First-principles data

Rb₄Li₂BiSb (space group Amm2), +1.5% [001] uniaxial strain by HSE06 → calculated smallest direct gap 1.200 eV, energy relative to the unstrained cell 0.450 meV/atom, uniaxial stress, positive in tension 0.236 GPa
Ba₄PBiO (space group I4mm), [100]–[001] shear strain: +2.25% by SevenNet-l3i5+D3(BJ) (machine-learned potential) (remark: without LO-TO splitting) → highest zone-center phonon frequency 259 cm-1
ordered Si₂.₅Ge₁.₅C (space group R3m), 4 GPa by LDA → volume 15 Å³/atom
BaLuO6Br (space group P312) by MACE-MPA-0 (machine-learned potential) → volume 16 Å³/atom
hexagonal diamond Si (space group P6₃/mmc), -1% isotropic strain within the (112̄0) plane by r²SCAN (remark: without LO-TO splitting) → highest zone-center phonon frequency 523 cm-1; vs lab value: unstrained Si (4-layer polytype, P63/mmc): highest zone-centre phonon 516 cm⁻¹ (powder, Raman at room temperature)
Sc₂InGaN₄ (space group R3̄m) by mBJ → calculated smallest direct gap 3.095 eV
Y2TaNbSe8 (space group C2) by r²SCAN → mean distance from the Y site to its 8 nearest neighbours 2.967 Å
BaRh₂In (space group R3̄m) by PBEsol → volume 25 Å³/atom
ZnCdSSe (space group Cm), +1% isotropic strain within the (001) plane by PET-MAD-S 1.6 (machine-learned potential) → volume 24 Å³/atom
ordered Sc₀.₇₅Al₀.₂₅N (space group I4/mmm) by PBEsol → lowest optical phonon at the zone centre (negative if imaginary) 91.75 cm⁻¹
Hf₂TiPt₉ (space group P3̄m1), -1.5% isotropic strain within the (0001) plane by HSE06 → calculated band gap 0.0 eV
NbAu (space group P4/nmm) by HSE06 (remark: without LO-TO splitting) → highest zone-center phonon frequency 247 cm-1
Mg₃N₂ (space group P6₃/mmc) by PBEsol → volume 13 Å³/atom
ZrTi₂SSe₅ (space group P3m1), lattice parameters set to ZrSn₂SSe₅ values by MS-PBEl → calculated smallest direct gap 0.451 eV
Ti2Hf5C7 (space group R3m) by r²SCAN → lowest optical phonon at the zone centre (negative if imaginary) 41.88 cm⁻¹
PtZnC₄N₄ (space group P4₂/mcm) by PBEsol → volume 19 Å³/atom
AgCuGa2S2Te2 (space group C2) by r²SCAN → volume 24 Å³/atom
NaMg2AlS4 (space group I-42m), +1.2% biaxial strain in the (100) plane by PET-OMat-S (machine-learned potential) → volume 23 Å³/atom
Ag3Sn (space group Pm-3m) by r²SCAN → lattice constant a 4.227 Å, density 9.725 g/cm³, mean distance to the nearest neighbour 2.989 Å, mean distance from Ag to its 12 nearest neighbours 2.989 Å; vs lab value: Ag3Sn (Cu3Ti type (oP8), Pmmn): density 9.93 g/cm³
YMoO₃ (space group Pnma), +2.4% [001] uniaxial strain by LDA (remark: not the ground state) → density of states within about 0.4 eV of the Fermi level 0.646 states/eV per atom, spin polarisation near the Fermi level 13.23 %, largest spin moment on one atom 0.970 μB
Li₂CuNi₅ (space group I4/mmm) by r²SCAN → density of states within about 0.4 eV of the Fermi level 0.806 states/eV per atom, spin polarisation near the Fermi level -59.50 %, highest zone-centre vibration of the computed cell 481.1 cm⁻¹, largest spin moment on one atom 0.569 μB, energy of mixing from LiCu3 and LiNi3 in the Pm-3m structure 22.91 meV/atom
LaYNb2O8 (space group I-4) by PBEsol (remark: doubtful: the cell and its end members may not have kept one structure) → energy of mixing from YNbO4 and LaNbO4 in the I41/a structure 12.23 meV/atom
Cu₂GeTe₃ (space group Imm2), +2% isotropic strain within the (010) plane by HSE06 → density of states within about 0.2 eV of the Fermi level 0.082 states/eV per atom, energy relative to the unstrained cell 6.905 meV/atom, mean in-plane stress, positive in tension 1.974 GPa
Ag2CdGeSe2Te2 (space group C2), +1% uniaxial strain along [010] by LDA → volume 28 Å³/atom
ScSn₂TaO₆ (space group Amm2) by HSE06 → calculated smallest direct gap 3.466 eV
CsLiS (space group R3̄m) by HSE06 → mean electron effective mass 0.53 m_e
SrAl₂H₂ (space group P3̄m1) by HSEsol → density of states within about 0.2 eV of the Fermi level 0.034 states/eV per atom
CaMnF₆ (space group R3̄), +1% isotropic strain within the (0001) plane by HSE06 → lattice constant a 5.609 Å, lattice constant c 13.99 Å, density 2.731 g/cm³, mean distance to the nearest neighbour 1.857 Å, shortest distance from F to its first shell of neighbours 1.799 Å, longest distance from F to its first shell of neighbours 1.799 Å; vs lab value: unstrained CaMnF6 (LiSbF6 type, R-3): a = 5.21, c = 14.13 Å, density 3.07 g/cm³ (powder, X-ray density)
zinc-blende ZnTe by PET-OMat-S (machine-learned potential) → mean lattice thermal conductivity at 300 K 13.64 W/(m K), mean lattice thermal conductivity at 300 K with a single isotope of each element 14.04 W/(m K); vs lab value: thermal conductivity 18 W/(m K) (300 K)
Y3In3ZrTe8 (space group R-3m) by PBEsol → bulk modulus 28 GPa
LaLuO3 (space group P-6m2) by SOGGA → static dielectric constant 14; vs lab value: LaLuO3 (perovskite, Pnma): static permittivity 22 (single crystal)
Pb₄Ge₂S₃Se₃ (space group C2/m) by HSE06 → formation energy -0.4 eV/atom